DFT results

As measured, unstrained Si (4H, P63/mmc) has a = 3.84, c = 12.59 Å (single crystal, X-ray diffraction). As measured, unstrained Si (phase not stated) has a density of 2.33 g/cm³ (p+ diffused layer). Calculations on 4H-silicon ((11-20)-plane biaxial strain: +3%) with PBEsol yield a lattice constant a of 3.912 Å, a lattice constant c of 12.98 Å, a density of 2.217 g/cm³, a mean distance to the nearest neighbour of 2.373 Å, a shortest distance from Si to its first shell of neighbours of 2.373 Å and a longest distance from Si to its first shell of neighbours of 2.428 Å.

With PBE, we obtain for Cr3Fe3Sn2 [P-6m2, no. 187] (-1% strain applied along the [0001] axis) a volume of 14.2 Å³/atom.

With PBEsol, we obtain for iron carbide [Pnma, no. 62] ((100)-plane biaxial strain: -1.5%) a longest distance from Fe to its first shell of neighbours of 1.977 Å.

Calculations on HfWTi2Si4 [Pm, no. 6] (+2% [010] uniaxial strain, lateral dimensions fixed) with PET-OMAD-S (machine-learned potential) yield an energy relative to the unstrained cell of 4.922 meV/atom and a uniaxial stress, positive in tension of 4.920 GPa.

Calculations on InAl3Sb4 [Amm2] (+2% uniaxial strain along [001], other dimensions held) with PBE yield a calculated band gap of 0.51 eV.

With HSE06, we obtain for In3AlB2N6 [Cm, no. 8] (constrained to the Ga3AlB2N6 lattice) a calculated smallest direct gap of 2.197 eV.

With r2SCAN, we obtain for Cr2As2O7 [C2/m] a largest spin moment on one atom of 3.710 μB.

When unstrained YMn6Sn6 (P6/mmm) is measured, the ordered moment is 2.15 μB (for Mn, roughly, at 2 K, by neutron diffraction). With PBE, we obtain for Y166 [P6/mmm, no. 191] (+2.4% strain applied along the [0001] axis) a density of states within about 0.4 eV of the Fermi level of 0.603 states/eV per atom, a spin polarisation near the Fermi level of -18.52 %, a largest spin moment on one atom of 2.420 μB, an energy relative to the unstrained cell of 6.384 meV/atom and a uniaxial stress, positive in tension of 4.639 GPa.

With PBEsol, we obtain for L11 NiCu (remark: doubtful) a density of states within about 0.2 eV of the Fermi level of 0.837 states/eV per atom and a spin polarisation near the Fermi level of -15.27 %.

Calculations on Mg2ZnO3 [P-6m2, no. 187] ((0001)-plane biaxial strain: -1%) with LDA yield a hole mass (harmonic mean over directions) of 1.605 m_e.

In experiments on V4GaSe8 (rhombohedral distorted lacunar spinel, R3m), the saturation moment per atom is 0.06538 μB (1.8 K, SQUID magnetometry). Calculations on lacunar spinel V4GaSe8 [F-43m, no. 216] with SCAN yield a net moment of 0.39 μB/atom.

With PBE+D3(BJ), we obtain for MoSeTe [P-6m2, no. 187] ((0001)-plane biaxial strain: +2%) a volume of 22.5 Å³/atom.